| compound | symmetry | theory | atomic volume [Å^3/atom] | lab value |
|---|---|---|---|---|
| tetragonal HfTiC₂ | I4₁/amd | DFT-r2SCAN | 11.4 | - |
| L12 FeNi₃ | Pm3̄m | DFT-r2SCAN | 10.8 | volume = 11.14 Å³/atom (diffraction) |
| tetragonal Fe₃Ni₄Al | I4/mmm | DFT-r2SCAN | 11.4 | - |
| A15 Nb₃Ir | - | DFT-r2SCAN | 17.1 | volume = 16.89 Å³/atom (diffraction) |
| hexagonal Zr₆CoAl₂ | P6̄2m | DFT-r2SCAN | 20.2 | - |
| Sr3Sb2O6 | P-1 | DFT-r2SCAN | 17.9 | - |
| SrZnSn2 | P21/m | DFT-r2SCAN | 27.3 | - |
| C15b HfNi₅ | - | DFT-r2SCAN | 12.1 | - |
| trigonal Li₂SnN₂ | P3̄m1 | DFT-r2SCAN | 10.0 | - |
| hafnon (HfSiO₄) | - | r²SCAN+U | 10.8 | volume = 10.73 Å³/atom (diffraction) |
| Ca3Mn2O7 | I4/mmm | DFT-r2SCAN | 11.0 | Ca3Mn2O7 (Cmcm): volume = 11.21 Å³/atom (diffraction) |
| hexagonal ThRhAl | P6̄2m | DFT-r2SCAN | 20.5 | - |